Calculations on ordered In0.5Al0.5SiS3 (space group No. 1) with the RPA on formation and cohesion (on r2SCAN's orbitals) yield a cohesive energy in the random-phase approximation of 4.00 eV/atom.
Calculations on CoRu4Rh3 (space group No. 187) with r2SCAN yield a spin-spiral energy gain over the lowest collinear state of 0.0 meV per magnetic atom, a turn angle per unit length of the magnetic spiral of 0 ° per nm and an angle away from parallel or antiparallel alignment for the spiral's nearest rotating spins of 0.00 degrees.
With r2SCAN, we obtain for Mn5Hg (space group No. 12) a B_0 of 79 GPa.
Calculations on AlRuO4 (space group No. 13) with r2SCAN+U yield a max. atomic moment of 1.53 μB, a μ_0M of 0.00 T and an energy of the lowest non-ferromagnetic order relative to the ferromagnetic state of -32 meV per magnetic atom.
Calculations on CaBi2SnO8 (space group No. 3) with r2SCAN yield an average volume per atom of 13.2 A^3/atom.
Calculations on Zr2Be2Te (space group P-6m2) with r2SCAN yield a total magnetic moment per atom of 0.00 μB/atom.
Calculations on Cu7O4(AsO4)2 (space group No. 2) with r2SCAN yield a max. atomic moment of 0.69 μB and a μ_0M of 0.05 T.
With r2SCAN, we obtain for Gd3In5O12 (space group No. 187) a formation energy per atom of -2.31 eV/atom.
Calculations on ZnNbF6 (space group No. 62) with r2SCAN+rVV10 yield a ρ_calc of 4.95 g/cm3, a formation energy ΔE_cp relative to the most competing phases of 22 meV/atom and an E_coh of 4.74 eV/atom.
With HSE06, we obtain for Ag7Zn7Fe3GaO3F27 (space group No. 143) a calculated smallest valence-to-conduction band separation at the same k-point of 2.87 eV.
Calculations on palmierite-type Ba3Nb2O8 with G0W0@r2SCAN yield an offset of the lowest direct bandgap above the fundamental bandgap in one-shot GW before excitonic corrections of 0.09 eV.
Calculations on Li2FeO3 (space group No. 14) with r2SCAN+U yield a ρ_calc of 3.88 g/cm3 and a formation energy ΔE_cp relative to the most competing phases of -1 meV/atom.
Calculations on FeGeO3(OH) (space group No. 9) with r2SCAN yield a modulus of rigidity of 104 GPa and a Young's modulus (Y) of 262 GPa.
Calculations on MoCr2Mn2(110) (space group No. 139) with r2SCAN+rVV10 yield a γ_surf of 2.53 J/m2.
Calculations on Tl2RaGeTe4 (space group No. 14) with r2SCAN yield an average volume per atom of 39.1 A^3/atom.
Calculations on Ta2SbO7 (space group No. 9) with r2SCAN+rVV10 yield a calculated smallest valence-to-conduction band separation at the same k-point of 2.09 eV.
With r2SCAN, we obtain for CaCuAs (space group No. 187) a formation energy per atom of -0.91 eV/atom.
With r2SCAN, we obtain for La3V4O12 (space group I4/mmm) a total magnetic moment per atom of 0.00 μB/atom.
With r2SCAN+rVV10, we obtain for NaSr2CdSnBi (space group No. 156) an average volume per atom of 30.6 A^3/atom.
With r2SCAN, we obtain for Ba3ScInN4 (space group No. 2) a total magnetic moment per atom of 0.00 μB/atom.
With HSE06, we obtain for MgZr(BO3)2 (space group No. 148) a calculated band gap E_g of 6.07 eV.
Calculations on MgCrC2O6 (space group No. 12) with r2SCAN+U+rVV10 (remark: the magnetic order is undecided) yield a max. atomic moment of 2.46 μB, a μ_0M of 0.00 T and an energy of the lowest non-ferromagnetic order relative to the ferromagnetic state of 0.0 meV per magnetic atom.
Calculations on SrV3Sb4 (space group No. 69) with PBEsol yield a calculated band gap E_g of 0.00 eV.
With r2SCAN, we obtain for Ca3Hf2Ge (space group P21/m) a formation energy per atom of -0.29 eV/atom.
Calculations on RuTaO5 (space group No. 14) with r2SCAN+rVV10 yield a ρ_calc of 7.50 g/cm3, a formation energy ΔE_cp relative to the most competing phases of 68 meV/atom, an E_coh of 6.22 eV/atom and a density of states at the Fermi level of 0.21 per eV per atom.
With r2SCAN+U, we obtain for MnTi2GeO6 (space group No. 1) a max. atomic moment of 4.13 μB, a μ_0M of 0.33 T and an energy of the lowest non-ferromagnetic order relative to the ferromagnetic state of -20 meV per magnetic atom.
Calculations on ordered Mg0.25Zn0.75S (space group No. 215) with r2SCAN yield a calculated band gap E_g of 2.94 eV. Experiment gives Mg0.25Zn0.75S (alloy, P63mc) a band gap of 3.95 eV (film, 300 K, optical transmission).
Calculations on LiBe3O2(BO3) (space group No. 4) with diffusion Monte Carlo on cohesion (with LDA's fixed nodes) yield an atomisation energy per atom calculated with diffusion QMC of 5.97 eV/atom.
With r2SCAN, we obtain for BaMn2Ge4As3 (space group No. 38) (remark: the magnetic order is undecided) a max. atomic moment of 3.91 μB, a μ_0M of 0.03 T, an unsigned degree of spin polarisation at E_F of 12 % and an energy of the lowest non-ferromagnetic order relative to the ferromagnetic state of -349 meV per magnetic atom.
Calculations on Cu3Zn2O5 (space group P-1) with r2SCAN yield a formation energy per atom of -1.06 eV/atom.
With r2SCAN, we obtain for L10 manganese aluminum a max. atomic moment of 3.16 μB, a μ_0M of 0.00 T, an unsigned degree of spin polarisation at E_F of 0.00 % and an energy of the lowest non-ferromagnetic order relative to the ferromagnetic state of -47.6 meV per magnetic atom. Experiment gives MnAl (L1_0, P4/mmm) a saturation magnetisation of 0.704 T. Experiment gives MnAl (τ, P4/mmm) an ordered moment of 1.94 μB (for Mn).
Calculations on the (010) surface of CdI2Cl3 (space group P-1) with r2SCAN+rVV10 (remark: may be polar) yield a γ_surf of 0.20 J/m2.